| Crystal | Symmetry | observed | Functional | Shear modulus [GPa] | Young's modulus [GPa] |
|---|---|---|---|---|---|
| gamma-Ca<sub>2</sub>SiO<sub>4</sub> | - | Ca2SiO4 (phase not stated): Young's modulus 140 GPa | r²SCAN | 53 | 135 |
| AlN | - | shear modulus 130 GPa (polycrystal, ultrasonic), Young's modulus 350 GPa (hexagonal, ceramic) | r²SCAN | 133 | 329 |
| ZnSc<sub>2</sub>S<sub>4</sub> | Fd-3m | - | r²SCAN | 37 | 97 |
| Ba<sub>2</sub>Ta<sub>2</sub>O<sub>7</sub> | Cmcm | - | r²SCAN | 67 | 167 |
| CaGe<sub>2</sub> | P-3m1 | - | r²SCAN | 34 | 85 |
| pyrite-type PdAs<sub>2</sub> | - | - | r²SCAN | 64 | 163 |
| ilmenite FeTiO3 | R-3 | - | r²SCAN | 71 | 190 |
| K<sub>2</sub>Cu<sub>2</sub>ThS<sub>4</sub> | C2/m | - | r²SCAN | 21 | 54 |